First-principles data

With r²SCAN, we obtain for Ca2HfO6Ti in I4/m a computed band gap of 3.45 eV.
Calculations on 1T-HfSe2 in P-3m1 (+2.25% shear strain between [11-20] and [1-100]) with HSE06+D3 yield a computed band gap of 1.03 eV. As measured, unstrained HfSe2 (P-3m1) has a band gap of 1.31 eV (20 K, transmittance and thermoreflectance).
Calculations on UTi2 in Fd-3m with r²SCAN yield a Debye characteristic temperature from elastic data of 224.3 K.
With SevenNet-0+D3(BJ) (machine-learned potential), we obtain for silver tetrachlorogallate in P-1 a Voigt–Reuss–Hill shear modulus of 4.37 GPa, an E_Hill of 11.61 GPa and a Poisson's ratio νH in the Hill approximation of 0.330.
With GGA-PBEsol, we obtain for AsCl4Rb in C2 a Debye characteristic temperature from elastic data of 86.33 K.
With GGA-PBEsol, we obtain for CrIr6Ti in P-6m2 an average volume per atom of 13.7 Å³/atom.
With MACE-MPA-0 (machine-learned potential), we obtain for CuLa2PdSi4 in Amm2 a Voigt–Reuss–Hill shear modulus of 51.40 GPa, an E_Hill of 129.9 GPa, a Poisson's ratio νH in the Hill approximation of 0.264, a vL (polycrystal) of 5.160 km/s, a polycrystalline transverse sound velocity of 2.924 km/s and a Debye characteristic temperature from elastic data of 360.6 K.
With N12, we obtain for BaO4SrTl4 in P2/m (remark: doubtful: it includes the strain energy of another functional's geometry) an enthalpy of formation of -1.36 eV/atom.
With PET-OMat-S (machine-learned potential), we obtain for FLuO3Se in P-1 (remark: doubtful) an average volume per atom of 16.1 Å³/atom.
With evGW@r2SCAN, we obtain for GeH3BCl5NSi in P21/m (at 1 GPa) a computed minimum direct band gap of 8.545 eV.
Calculations on AlIn2Sb3 in I4/mmm (-3% uniaxial strain along [110]) with r²SCAN yield an average volume per atom of 26.2 Å³/atom.
Calculations on Bi2Ru in C2/m with r²SCAN yield an average volume per atom of 26.0 Å³/atom.